Computed values

Q: What does PBEsol give for Zr2SiPb in Pmn21, No. 31 (uniaxial [010] strain of -3%)?
A: The calculated energy gap is 0.00 eV.

Task: estimate the r2SCAN result for Nb2CrSe4 in C2/m, No. 12 (remark: doubtful).
Answer: calculated energy gap 0.00 eV

Task: estimate the HSE06@PBE result for Zn3S2Se in P3m1, No. 156 (P = 3 GPa).
Answer: calculated energy gap 2.85 eV

Q: What does WC give for MnFe3Ni4 in I4/mmm, No. 139?
A: The calculated energy gap is 0.00 eV.

Q: What does r2SCAN give for SrSi2 in P4132, No. 213 ((001)-plane biaxial strain: +2.25%)?
A: The calculated energy gap is 0.00 eV.
In experiments on unstrained SrSi2 (SrSi2 type, P4332), the band gap is 0.04 eV (thermal gap from carrier density at 180-300 K, Hall carrier density).

Q: What does PBEsol give for InGaTe2 in I222, No. 23 (under biaxial strain of +2% in the (010) plane, other dimensions fixed) (remark: doubtful: the gap is so narrow that the bands may be crossed or inverted)?
A: The calculated energy gap is 0.03 eV.

Q: What does PBE0 give for ThO2 in Fm-3m?
A: The calculated energy gap is 6.87 eV.
In experiments on ThO2 (Fm-3m), the band gap is 5.75 eV.

Task: estimate the mBJ result for GeC5Si2 in Cm, No. 8 (uniaxial [100] strain of +1%).
Answer: calculated energy gap 2.05 eV

Q: What does B3LYP give for CuNbO3 in R-3c?
A: The calculated energy gap is 1.74 eV.
Measurements on CuNbO3 (C2/m) find a band gap of 2.0 eV.

Q: What does PBE0 give for InAlO3 in R3c, No. 161?
A: The calculated energy gap is 4.59 eV.

Task: estimate the HSE06@PBE result for Pb2AlNbO6 in P4/mmm.
Answer: calculated energy gap 2.45 eV

Q: What does r2SCAN give for h-BN in P63/mmc?
A: The calculated energy gap is 4.15 eV.
When BN (P63/mmc) is measured, the band gap is 6.0 eV (hexagonal, direct).

Q: What does revTPSS give for WMo2ReS8 in P-6m2, No. 187?
A: The calculated energy gap is 0.00 eV.

Task: estimate the PBEsol result for HfGe3O8 in C2/m, No. 12 (with the lattice vectors of TiGe3O8).
Answer: calculated energy gap 2.48 eV

Q: What does PBE+D3(BJ) give for CuBi2 in I4/mmm, No. 139 (with the lattice vectors of CuIn2)?
A: The calculated energy gap is 0.00 eV.

Q: What does SCAN give for TiPdGe2 in Pmn21, No. 31?
A: The calculated energy gap is 0.00 eV.

Task: estimate the LDA result for Cs2AuAsCl6 in P4/mmm, No. 123 (with the lattice vectors of Cs2AuSbCl6).
Answer: calculated energy gap 0.00 eV

Q: What does PBE give for ZrSiO4 in P21212?
A: The calculated energy gap is 3.06 eV.
In the lab, ZrSiO4 (amorphous) shows a band gap of 6.0 eV.

Q: What does RPBE give for CdZnSSe in R3m (on the lattice of HgZnSSe)?
A: The calculated energy gap is 1.25 eV.
Measurements on Cd0.5Zn0.5S0.5Se0.5 (wurtzite, P63mc) find a band gap of 2.45 eV (film, 300 K, optical transmission).

Q: What does PBEsol give for Hf3TiN4 in Pm-3m (+1.2% uniaxial strain along [111])?
A: The calculated energy gap is 0.00 eV.

Q: What does PBE+D3(BJ) give for a two-dimensional crystal of CuAlAsI (in-plane strain: +1.2%, biaxial)?
A: The calculated energy gap is 0.00 eV.

Q: What does PW91 give for Ga2AlP3 in I-4m2, No. 119?
A: The calculated energy gap is 1.63 eV.

Q: What does PBE give for PdPtS2 in Pmmm, No. 47 (ordered Pmmm structure with 67% unlike-atom pairs)?
A: The calculated energy gap is 0.00 eV.

Task: estimate the LDA result for YAgOSe in R3m.
Answer: calculated energy gap 0.00 eV

Q: What does r²SCAN+D3(BJ) give for Li2TeO3 in C2/c, No. 15 ((001)-plane biaxial strain: -3.6%)?
A: The calculated energy gap is 3.60 eV.

Task: estimate the HSE06@PBE result for SrMgHfZrO6 in Pmm2.
Answer: calculated energy gap 4.44 eV

Q: What does r2SCAN give for La4Rh3 in I-43d, No. 220 ((110)-plane biaxial strain: +1.5%)?
A: The calculated energy gap is 0.00 eV.

Task: estimate the PBE result for SnSi5C6 in R3, No. 146 ((0001)-plane biaxial strain: +1.6%).
Answer: calculated energy gap 2.45 eV

Q: What does HSEsol give for Pb3Ti2SnO9 in P4/mmm, No. 123 (P = 6 GPa)?
A: The calculated energy gap is 2.87 eV.

Q: What does HSE06@PBE give for K3NbO8 in I-42m?
A: The calculated energy gap is 5.15 eV.

Task: estimate the PBE result for CsHgF3 in Pm-3m, No. 221 (with the lattice vectors of CsPbF3).
Answer: calculated energy gap 0.64 eV

Task: estimate the vdW-DF-cx result for Ni2Ag3Cu2Ga in Pmmm, No. 47.
Answer: calculated energy gap 0.00 eV